First-principles data

| Compound | Symmetry | Case | Theory | Result | measured |
|---|---|---|---|---|---|
| RbPtO6I | P312 | - | DFT (LDA) | theoretical minimum direct band gap 2.119 eV | - |
| orthorhombic magnesium silicon nitride | Pna21, no. 33 | -0.8% equibiaxial strain in (001) | DFT (r2SCAN) | low-frequency dielectric constant 8.2 | unstrained MgSiN2 (Pna21): static permittivity 9.5 (powder) |
| monoclinic Pb2SiGe3 | Cm, no. 8 | at a pressure of 2 GPa | DFT (r2SCAN) | longest center-to-vertex distance in the Ge coordination polyhedron 2.711 angstrom; relative volume variation -3.526 % | - |
| tetragonal NiWTi2 | P4/mmm, no. 123 | - | MS0 | average volume per atom 14.6 Å³/atom | - |